Simulation summary

- MgSrF4 [P2_1]: revTPSS unit-cell parameter a 7.550 Å, b-axis length 16.956 Å, c-axis lattice parameter 7.837 Å, angle β between lattice vectors a and c 104.94 deg
- orthorhombic perovskite ScNdO3: r2SCANh (remark: 4f levels left out) theoretical minimum vertical gap between the valence and conduction bands 5.88 eV; vs experiment: ScNdO3 (Pnma): band gap 5.52 eV (film, ellipsometry)
- BaLiB9O15 [R-3c], single point on the r2SCAN geometry: HSE06 with spin-orbit coupling theoretical minimum vertical gap between the valence and conduction bands 7.43 eV
- minium (Pb3O4), single point on the r2SCAN geometry: DD-r2SCANH with spin-orbit coupling theoretical minimum vertical gap between the valence and conduction bands 2.63 eV
- KInTe2O6 [Pnma]: SCAN ΔH_f -1.51 eV atom⁻¹
- fluorite-type SrCl2: vdW-DF2 ν_TO(Γ) 134 cm⁻¹; vs experiment: zone-centre TO phonon 141 cm⁻¹ (fluorite, single crystal, infrared)
- zinc-blende SiC: DFT (r2SCAN) ΔH_f -0.30 eV atom⁻¹; vs experiment: formation enthalpy -65.3 kJ/mol (cubic, beta, 298.15 K)
- Bi2Sr2O5 [Pnma]: DFT (LDA) atomic volume 17.7 Å³/atom
- monoclinic CrS: HSE06+D3 (remark: D3 may have made this false) atomic volume 16.1 Å³/atom; vs experiment: CrS (P63/mmc): volume 14.81 Å³/atom (diffraction)
- CdYCsSe3 [Cmcm], structure relaxed with r2SCAN+rVV10: LC-ωPBE theoretical E_gap 7.78 eV; vs experiment: optical gap 2.54 eV (for light along the 11.1 Å axis, at an unstated temperature, by optical absorption, on a single crystal)
- rhombohedral Bi2Te3 [R-3m]: DFT (r2SCAN) (remark: the highest polar mode's) ν_TO(Γ) 135 cm⁻¹
- AlB2-type YB2 [P6/mmm]: HSE06+D3 unit-cell parameter a 3.252 Å, c-axis lattice parameter 3.808 Å; vs experiment: a = 3.304, c = 3.843 Å (polycrystal, X-ray diffraction)
- SeCl4 [C2/c]: PBE+D3 atomic volume 27.4 Å³/atom; vs experiment: volume 27.18 Å³/atom (diffraction)
- cubic GaSb: DFT (r2SCAN) cohesive energy 2.91 eV atom⁻¹; vs experiment: cohesive energy 139 kcal/mol (four-coordinate structure)
- Al2Os [I4/mmm]: RPBE ΔH_f -0.53 eV atom⁻¹
- β-Nb3Br8: vdW-DF-cx unit-cell parameter a 7.042 Å, c-axis lattice parameter 38.733 Å; vs experiment: a = 7.08, c = 38.975 Å (β)